{"formula": "RbCrI₃", "sg": "P1̄, no. 2", "measured": "RbCrI3 (C2): volume = 37.65 Å³/atom (diffraction)", "xc": "r²SCAN+rVV10", "volume [Å³/atom]": 38}